DFT results

## ordered Te₄I₀.₅Br₀.₅ (No. 1)
rev-vdW-DF2 results
mean atomic volume: 36 Å^3/atom

## RaPtI6 (C2/c)
r²SCAN+rVV10 results
mean atomic volume: 37 Å^3/atom

## AgAl₅Se₈ (No. 8)
HSEsol results
mean atomic volume: 26 Å^3/atom

## zinc-blende CdS (F-43m), no spin
r²SCAN+rVV10 results
mean atomic volume: 25 Å^3/atom
measured: CdS (F-43m): volume = 24.81 Å³/atom (diffraction)

## PaOs (No. 63)
r2SCAN meta-GGA results
mean atomic volume: 21 Å^3/atom

## FeO₂ (iron dioxide) (No. 162)
r²SCAN+U results
mean atomic volume: 11 Å^3/atom
measured: FeO2 (P1): volume = 14.21 Å³/atom (diffraction)

## SiBCP (R3m)
DFT (PBE) results
mean atomic volume: 11 Å^3/atom

## BaMnH3 (Pm-3m)
r2SCAN meta-GGA results
mean atomic volume: 13 Å^3/atom

## Li₅CuFe₂O₈ (No. 3)
r²SCAN+U results
mean atomic volume: 9 Å^3/atom

## USeS (Pnma)
r2SCAN meta-GGA results
mean atomic volume: 22 Å^3/atom

## MgPdCuIn (F-43m)
r2SCAN meta-GGA results
mean atomic volume: 16 Å^3/atom

## KBF4 (I-42m)
DFT (PBE) results
mean atomic volume: 17 Å^3/atom
measured: KBF4 (Pnma): volume = 11.61 Å³/atom (diffraction)

## Cs2CuBSe3 (C2/c)
DFT (PBE) results
mean atomic volume: 39 Å^3/atom

## CdAu₂O₂ (No. 15)
r2SCAN meta-GGA results
mean atomic volume: 18 Å^3/atom

## LuPd2Al (Cmcm)
r2SCAN meta-GGA results
mean atomic volume: 17 Å^3/atom

## NaBF4 (I-42m)
DFT (PBE) results
mean atomic volume: 13 Å^3/atom
measured: NaBF4 (Cmcm): volume = 12.11 Å³/atom (diffraction)

## Ni₂VSn (No. 139)
r2SCAN meta-GGA results
mean atomic volume: 14 Å^3/atom
measured: Ni2VSn (Fm-3m): volume = 13.74 Å³/atom (diffraction)

## Nb₂MoRh (No. 131)
DFT (PBE) results
mean atomic volume: 17 Å^3/atom

## MnSbF₈ (No. 65)
r²SCAN+U+rVV10 results
mean atomic volume: 12 Å^3/atom

## Cs4Sb2S5 (C2)
r²SCAN+rVV10 results
mean atomic volume: 38 Å^3/atom

## Na₂SrSnTe₄ (No. 121)
r²SCAN+rVV10 results
mean atomic volume: 35 Å^3/atom

## Eu₂BN₂I (No. 166)
r2SCAN meta-GGA results
mean atomic volume: 22 Å^3/atom

## CaEu₃N₂H₂ (No. 8)
r2SCAN meta-GGA results
mean atomic volume: 17 Å^3/atom

## Th₂SbN₂ (No. 64)
DFT (PBE) results
mean atomic volume: 23 Å^3/atom
measured: Th2SbN2 (I4/mmm): volume = 22.25 Å³/atom (diffraction)